DFT results

[r²SCAN] AcI (space group Fm-3m): theoretical band gap = 0.00 eV
[HSE] CuAlCl4 (space group P-42c): theoretical band gap = 4.47 eV [observed: optical gap 4.3 eV (powder, diffuse reflectance edge)]
[HSE] Rb2I2ClF3 (space group Pm): theoretical band gap = 3.80 eV
[r²SCAN] K2AuH3 (space group C2/c): theoretical band gap = 1.39 eV
[HSE] K4Ti3S14 (space group C2/c): theoretical band gap = 2.18 eV
[r2SCAN+rVV10] TlMg2SbTe4 (space group R-3m): theoretical band gap = 0.20 eV
[r2SCAN+rVV10] Ca5Tl4F2 (space group I4/mmm): theoretical band gap = 0.00 eV
[GW (G0W0@r2SCAN)] HgAsO3 (space group P-31m), start: r²SCAN: theoretical band gap = 3.36 eV
[GW (G0W0@r2SCAN)] CaCN2 (space group R-3m): theoretical band gap = 5.93 eV
[r2SCAN+rVV10] B2SeS (space group R3m): theoretical band gap = 2.11 eV
[HSE] SiSe2 (space group Pna21): theoretical band gap = 3.06 eV [observed: SiSe2 (phase not stated): band gap 2.4 eV]
[HSE] MgInPO4 (space group R-3): theoretical band gap = 3.76 eV